Simulation summary

- SrMgH<sub>4</sub> (Cmc2<sub>1</sub>): r2SCAN calculated largest eigenvalue gap in the neighborhood of the Fermi level 3.180 eV, calculated gap between the highest occupied and lowest unoccupied levels 3.180 eV
- 1T-TiS<sub>2</sub>: PBE0 calculated largest eigenvalue gap in the neighborhood of the Fermi level 1.260 eV, calculated gap between the highest occupied and lowest unoccupied levels 1.260 eV [experiment: optical gap 0.7 eV (C6, 298 K, Ti1+xS2, x near 0)]
- La3CrAlS7 (P63), neutral S vacancy (site 3 of 3), 24-atom cell: HSE06 calculated largest eigenvalue gap in the neighborhood of the Fermi level 1.563 eV, calculated gap between the highest occupied and lowest unoccupied levels 1.563 eV, total magnetic moment per cell 8 μ_B, max. atomic spin moment m<sub>s</sub> 3.633 μ_B
- ordered Ba$_{0.5}$Sr$_{0.5}$SeO$_{3}$ (R-3): HSE06 calculated largest eigenvalue gap in the neighborhood of the Fermi level 5.720 eV, calculated gap between the highest occupied and lowest unoccupied levels 5.720 eV
- beta-Cu<sub>3</sub>V<sub>2</sub>O<sub>8</sub>, substitutional Ag impurity at the Cu site (site 2 of 2), on 1 of 6 sublattice sites: HSE06 (remark: not the ground state; doubtful) calculated largest eigenvalue gap in the neighborhood of the Fermi level 2.000 eV [experiment: undoped Cu3V2O8 (phase not stated): band gap 2.28 eV (hydrothermal synthesis with PVP)]
- GeAs2Te4 (R-3m), Ir substituting for Ge, 1 in 4: rev-vdW-DF2 calculated largest eigenvalue gap in the neighborhood of the Fermi level 0.286 eV, calculated gap between the highest occupied and lowest unoccupied levels 0.000 eV
- In<sub>4</sub>Al<sub>3</sub>P<sub>2</sub>As<sub>5</sub> (Cm), substitutional Si impurity at the As site (site 1 of 5), on 1 of 15 sublattice sites: LDA calculated largest eigenvalue gap in the neighborhood of the Fermi level 0.262 eV, calculated gap between the highest occupied and lowest unoccupied levels 0.000 eV
- In<sub>3</sub>GaSe<sub>2</sub>S<sub>2</sub> (Pm): r2SCAN+D3(BJ) calculated largest eigenvalue gap in the neighborhood of the Fermi level 1.041 eV, calculated gap between the highest occupied and lowest unoccupied levels 1.041 eV
- Cd<sub>7</sub>S<sub>3</sub>SeTe<sub>3</sub> (Cm), substitutional Sb impurity at the Te site (site 1 of 3), on 1 of 9 sublattice sites: HSE06 (remark: doubtful) calculated largest eigenvalue gap in the neighborhood of the Fermi level 0.275 eV
- KCdFCl<sub>2</sub> (P2<sub>1</sub>/m), neutral H interstitial, 30-atom supercell: r2SCAN calculated largest eigenvalue gap in the neighborhood of the Fermi level 2.791 eV, calculated gap between the highest occupied and lowest unoccupied levels 0.912 eV
- Rb<sub>4</sub>PbBr<sub>6</sub> (R-3c), substitutional Se impurity at the Br site, 4.17% Se substitution: HSE12 calculated largest eigenvalue gap in the neighborhood of the Fermi level 3.153 eV, calculated gap between the highest occupied and lowest unoccupied levels 1.562 eV, total magnetic moment per cell 1 μ_B, max. atomic spin moment m<sub>s</sub> 0.444 μ_B
- InGa2N3 (Pmn21), Cd substituting for In, 1 in 4: RS-DDH (remark: doubtful: the k-mesh, or the interpolation on it, may be too coarse) calculated largest eigenvalue gap in the neighborhood of the Fermi level 0.624 eV, total magnetic moment per cell 0.500 μ_B, max. atomic spin moment m<sub>s</sub> 0.164 μ_B
- Sc<sub>2</sub>InF<sub>7</sub> (Cmmm): r2SCAN calculated largest eigenvalue gap in the neighborhood of the Fermi level 3.754 eV, calculated gap between the highest occupied and lowest unoccupied levels 3.754 eV
- Ga<sub>8</sub>P<sub>6</sub>AsSb (Amm2), substitutional N impurity at the P site (site 3 of 3), 8.33% N substitution: HSE06 calculated largest eigenvalue gap in the neighborhood of the Fermi level 0.660 eV, calculated gap between the highest occupied and lowest unoccupied levels 0.660 eV
- layered LiCrO<sub>2</sub>, substitutional N impurity at the O site, on 1 of 14 sublattice sites: HSE06 (remark: not the ground state; doubtful) calculated largest eigenvalue gap in the neighborhood of the Fermi level 2.162 eV
- InAl<sub>2</sub>AsSb<sub>2</sub> (Imm2), substitutional Si impurity at the Al site, on 1 of 18 sublattice sites: r2SCAN calculated largest eigenvalue gap in the neighborhood of the Fermi level 0.802 eV, calculated gap between the highest occupied and lowest unoccupied levels 0.000 eV
- vacancy-ordered layered perovskite Cs<sub>3</sub>Bi<sub>2</sub>Br<sub>9</sub>: B3PW91 calculated largest eigenvalue gap in the neighborhood of the Fermi level 3.611 eV, calculated gap between the highest occupied and lowest unoccupied levels 3.611 eV [experiment: optical gap 2.84 eV (spectroscopic ellipsometry)]
- TaAt4 (C2/m), S substituting for At (site 3 of 3), 1 in 24: r2SCAN+D3(BJ)-ATM calculated largest eigenvalue gap in the neighborhood of the Fermi level 0.349 eV, calculated gap between the highest occupied and lowest unoccupied levels 0.000 eV
- Li<sub>2</sub>PdBr<sub>6</sub> (P-31m): HISS calculated largest eigenvalue gap in the neighborhood of the Fermi level 2.301 eV, calculated gap between the highest occupied and lowest unoccupied levels 2.301 eV
- BaCu<sub>3</sub>O<sub>4</sub> (Cmmm): HSEsol (remark: doubtful: the moment doesn't fit the electron count, so bands are partly filled on this k-mesh) calculated largest eigenvalue gap in the neighborhood of the Fermi level 0.521 eV, calculated gap between the highest occupied and lowest unoccupied levels 0.000 eV, max. atomic spin moment m<sub>s</sub> 0.594 μ_B
- ordered Mg<sub>2</sub>Si<sub>0.25</sub>Ge<sub>0.75</sub> (Pm-3m): r2SCAN calculated largest eigenvalue gap in the neighborhood of the Fermi level 0.375 eV, calculated gap between the highest occupied and lowest unoccupied levels 0.375 eV
- alpha-cristobalite SiO2 (P41212), C substituting for O, 3.12% C: HSE06 calculated largest eigenvalue gap in the neighborhood of the Fermi level 4.032 eV, calculated gap between the highest occupied and lowest unoccupied levels 4.032 eV, total magnetic moment per cell 2 μ_B, max. atomic spin moment m<sub>s</sub> 1.020 μ_B [experiment: undoped SiO2 (amorphous, fused silica): band gap 9.0 eV (298 K)]
- orthorhombic MgSiN<sub>2</sub>, substitutional Ir impurity at the Si site, on 1 of 8 sublattice sites: GW (G0W0 from r2SCAN) calculated largest eigenvalue gap in the neighborhood of the Fermi level 1.706 eV, calculated gap between the highest occupied and lowest unoccupied levels 1.706 eV [experiment: undoped MgSiN2 (wurtzite-type superstructure, orthorhombic, Pna21): band gap 5.6 eV (powder, X-ray absorption and emission spectroscopy)]
- ordered Cd<sub>0.4</sub>Zn<sub>0.6</sub>O (R-3m), substitutional Mn impurity at the Zn site (site 1 of 2), on 1 of 12 sublattice sites: r2SCAN+rVV10 (remark: doubtful: the moment doesn't fit the electron count, so bands are partly filled on this k-mesh) calculated largest eigenvalue gap in the neighborhood of the Fermi level 0.622 eV, calculated gap between the highest occupied and lowest unoccupied levels 0.000 eV [experiment: Cd0.4Zn0.6O (alloy, wurtzite, P63mc): optical gap 2.95 eV (direct, electrodeposited polycrystalline film, optical transmission)]
- ZrGe<sub>5</sub>N<sub>8</sub> (I-4): HSE06 calculated largest eigenvalue gap in the neighborhood of the Fermi level 2.776 eV, calculated gap between the highest occupied and lowest unoccupied levels 2.776 eV
- PdB<sub>23</sub>Si<sub>8</sub> (Cm): PBEsol calculated largest eigenvalue gap in the neighborhood of the Fermi level 0.251 eV, calculated gap between the highest occupied and lowest unoccupied levels 0.000 eV
- CdHgSeTe (P2): revPBE0 calculated largest eigenvalue gap in the neighborhood of the Fermi level 1.395 eV, calculated gap between the highest occupied and lowest unoccupied levels 1.395 eV
- spinel HgCr<sub>2</sub>O<sub>4</sub>, substitutional Zn impurity at the Hg site, on 1 of 4 sublattice sites: HSE06 calculated largest eigenvalue gap in the neighborhood of the Fermi level 2.670 eV, calculated gap between the highest occupied and lowest unoccupied levels 2.670 eV, total magnetic moment per cell 24 μ_B, max. atomic spin moment m<sub>s</sub> 2.920 μ_B
- M-type GdTaO4 (C2/c), P substituting for O (3-fold site), 1 in 16: HSE06 calculated largest eigenvalue gap in the neighborhood of the Fermi level 1.440 eV, calculated gap between the highest occupied and lowest unoccupied levels 1.438 eV, total magnetic moment per cell 29 μ_B, max. atomic spin moment m<sub>s</sub> 6.954 μ_B
- RbLaTl2I6 (R3, #146): r2SCAN calculated largest eigenvalue gap in the neighborhood of the Fermi level 3.135 eV, calculated gap between the highest occupied and lowest unoccupied levels 3.135 eV
- H<sub>6</sub>AsNO<sub>4</sub> (I-42d), substitutional S impurity at the N site, on 1 of 4 sublattice sites: AM05 (remark: doubtful: the cell's symmetry or starting geometry may have kept it from a lower structure) calculated largest eigenvalue gap in the neighborhood of the Fermi level 1.365 eV, calculated gap between the highest occupied and lowest unoccupied levels 0.138 eV
- CuAlTe<sub>2</sub> (I-42d), substitutional Ag impurity at the Al site, 6.25% Ag substitution: HSE06 (remark: doubtful: the k-mesh, or the interpolation on it, may be too coarse) calculated largest eigenvalue gap in the neighborhood of the Fermi level 1.915 eV [experiment: undoped CuAlTe2 (I-42d): band gap 2.06 eV]